Hg4Zn4S3Te5 in P3m1, No. 156 by Stillinger-Weber (force field) -> bulk elastic modulus 62 GPa
Rb2TaNbO6 in Pmm2, No. 25, 10 GPa by DFT (PBE) -> electron effective mass 0.42 m0
CsSnCl2Br in P4/mmm, No. 123, ε_biax = +3% in the (001) plane, all other strains zero by SCAN -> average of the two in-plane principal stresses (tension taken as positive) 1.712 GPa
SnSiC2 in P63mc, No. 186, [1-100], [0001] shear strain component = +1.5% by DFT (r2SCAN) (remark: doubtful) -> electron effective mass 0.31 m0
rhombohedral perovskite cesium germanium chloride, uniaxially strained by -0.75% along [1-100] by DFT (PBEsol) -> theoretical minimum vertical band gap 1.934 eV
stishovite (silica) by MACE-MPA-0 (machine-learned potential) -> E − E(P1) 166.5 meV/atom
InAl3Sb2As2 in Amm2, No. 38, cell parameters taken from GaAl3Sb2As2 by MACE-MPA-0 (machine-learned potential) -> bulk elastic modulus 71 GPa
LiGeTaO5 in C2/c, No. 15, uniaxially strained by +2.4% along [010] by HSE06@PBE -> theoretical band gap 5.78 eV
Mg3Zn3Al4N8 in C2, No. 5, uniaxially strained by -1.5% along [010] by MACE-MPA-0 (machine-learned potential) -> energy difference ΔE with respect to the unstrained lattice 1.384 meV/atom, longitudinal stress in uniaxial tension (+) or compression (−) -2.586 GPa
In3BAs4 in Pm, No. 6 by DFT (PBE) -> ρ_calc 5.414 g cm⁻³, mean nearest-neighbour distance 2.390 Å, lattice parameter a 6.800 Å, lattice parameter b 4.090 Å, c-axis lattice parameter 7.224 Å, conventional unit-cell parameter β 90.08 degrees
blue gold (AuIn2) by DFT (PBE) -> bulk elastic modulus 55 GPa
In2YAlN4 in P1, No. 1 by DFT (PBEsol) (remark: doubtful: it relaxed to a cell whose proportions differ from the given one's by over 8%) -> electron effective mass 0.16 m0
alpha-MnTe in P63/mmc, +2.4% biaxial strain in the (0001) plane by WC -> largest local spin magnetic moment μ_spin 4.109 Bohr magnetons [expt.: unstrained MnTe (hexagonal NiAs type, P63/mmc): ordered moment 4.8 μB (for Mn, neutron diffraction)]
tetragonal perovskite barium titanate by rigid-ion Morse (force field) (remark: doubtful) -> average volume per atom 12.8 Å^3/atom [expt.: volume 12.86 Å³/atom (diffraction)]
HfZrAs2P2 in Pm, -2.4% uniaxial strain along [100] by DFT (PBE) -> density of states within about 0.4 eV of the Fermi energy 0.186 states/eV per atom, energy difference ΔE with respect to the unstrained lattice 5.989 meV/atom, longitudinal stress in uniaxial tension (+) or compression (−) -4.339 GPa
Co2MoVSb4 in P-6m2, No. 187 by PW91 -> density of states within about 0.2 eV of the Fermi energy 0.775 states/eV per atom
B3 beryllium selenide, uniaxially strained by +2% along [110] by GW (G0W0@PBEsol) -> theoretical band gap 3.51 eV [expt.: unstrained BeSe (F-43m): band gap 4.0 eV]
GeZr2O6 in P-3m1, No. 164 by MACE-MPA-0 (machine-learned potential) (remark: without LO-TO splitting) -> ω_max(Γ) 583 cm-1
bismuth-II by PET-OMAD-S (machine-learned potential) (remark: doubtful: it relaxed to a cell whose proportions differ from the given one's by over 8%) -> average volume per atom 32.0 Å^3/atom [expt.: Bi (R-3m): volume 35.39 Å³/atom (diffraction)]
ZrTi2NiSi4 in Pmm2, No. 25 by PET-OMat-S (machine-learned potential) (remark: without LO-TO splitting) -> ω_max(Γ) 391 cm-1
alpha-cadmium sulfate, biaxial ε_∥ = +1.5%, (001) plane by DFT (PBE) -> average volume per atom 13.3 Å^3/atom [expt.: unstrained CdSO4 (Pmn21): volume 12.12 Å³/atom (diffraction)]
diamond-cubic Ge in Fd-3m by SCAN -> average volume per atom 22.8 Å^3/atom [expt.: volume 22.64 Å³/atom (298 K, diffraction)]
ScIn3N4 in Pm-3m, -1.5% biaxial strain in the (001) plane by MACE-MPA-0+D3(BJ) (machine-learned potential) -> energy difference ΔE with respect to the unstrained lattice 6.122 meV/atom, average of the two in-plane principal stresses (tension taken as positive) -5.466 GPa
InGaNSb in Pmm2, No. 25 by DFT (PBEsol) (remark: without LO-TO splitting) -> ω_max(Γ) 539 cm-1